Calculated properties

r2SCAN+U+rVV10 gives MnPaCl<sub>6</sub> (space group P-31m, #162) a volume of 28.5 Å³ per atom.
r2SCAN predicts that Al2CrS4 (space group Imma) has a volume of 18.2 Å³ per atom.
r2SCAN+U gives Li<sub>3</sub>Ni<sub>3</sub>FeO<sub>8</sub> (space group P-1, #2) a volume of 9.1 Å³ per atom.
r2SCAN predicts that MnPt<sub>3</sub> (space group Cmmm, #65) has a volume of 15.1 Å³ per atom. Experiment gives MnPt3 (Pm-3m) a volume of 14.80 Å³/atom (diffraction).
r2SCAN predicts that TlErCr<sub>2</sub>O<sub>8</sub> (space group P-3m1, #164) has a volume of 17.7 Å³ per atom.
r2SCAN gives TaRuRhGa (space group I-4m2, #119) a volume of 14.7 Å³ per atom.
r2SCAN+U predicts that post-spinel manganese(II,III) oxide has a volume of 10.2 Å³ per atom. When Mn3O4 (I41/amd) is measured, the volume is 11.25 Å³/atom (295 K, diffraction).
r2SCAN+rVV10 predicts that Fr<sub>2</sub>NaLaBr<sub>6</sub> (space group Fm-3m, #225) has a volume of 38.0 Å³ per atom.